Calculated properties

DFT-HSE06 gives the (11-20) surface of IrB3 (space group P63/mmc) (7.3 Å film) a calculated bandgap energy of 0.0 eV. DFT-HSE06 gives tetragonal Ag3CuAl3 (space group I4mm) a calculated bandgap energy of 0.0 eV. HSEsol gives orthorhombic Zr3Ni (space group Cmcm) a calculated bandgap energy of 0.0 eV. DFT-HSE06 gives a 2D form of monoclinic Ti2MnTe6 (space group C2/m) (2 layers) a calculated bandgap energy of 0.0 eV. GW (G0W0@r2SCAN) predicts that the (001) surface plane of tetragonal LiYF4 (5.3 Å film) (remark: doubtful) has a calculated bandgap energy of 11.4 eV. Experiment gives bulk LiYF4 (I41/a) an optical gap of 10.7 eV (single crystal, reflection spectra). HSE12 gives trigonal Ga3N2P (space group P3m1) a calculated bandgap energy of 0.0 eV. DFT-HSE06 gives the (10-10) surface plane of trigonal Cs2ThI6 (space group P-3m1) (14.5 Å film) a calculated bandgap energy of 4.2 eV. DFT-HSE06 gives the (100) surface plane of tetragonal ScAgTe2 (space group P-421m) (13.4 Å film) a calculated bandgap energy of 1.2 eV. DFT-r2SCAN predicts that the (11-20) surface plane of hexagonal UAuSn (space group P63/mmc) (7.5 Å film) has a calculated bandgap energy of 0.0 eV. Measurements on bulk UAuSn (CaIn2 type, P63/mmc) find a band gap of 0 eV (metallic, no gap). DFT-r2SCAN predicts that the (010) surface plane of orthorhombic Zr6C2O (space group Pnnm) (11.3 Å film) has a calculated bandgap energy of 0.0 eV. DFT (LDA) predicts that monoclinic ordered Al0.6In0.4As0.4Sb0.6 (space group Cm) has a calculated bandgap energy of 0.4 eV. AM05 predicts that monoclinic TlInSc2O4 (space group Cm) has a calculated bandgap energy of 1.9 eV. DFT-HSE06 gives the (110) surface plane of triclinic Na3LiWO5 (space group P-1) (8.7 Å film) a calculated bandgap energy of 5.0 eV. DFT-HSE06 predicts that Ta2Mo9 (space group P-1) has a calculated bandgap energy of 0.0 eV. DFT (LDA) predicts that tetragonal Nb4Ir5 (space group I4/mmm) has a calculated bandgap energy of 0.0 eV. DFT-PBEsol predicts that orthorhombic RuB2 (space group Pmmn) has a calculated bandgap energy of 0.0 eV. Experimentally, it has a band gap of 0 eV (a metal, no gap).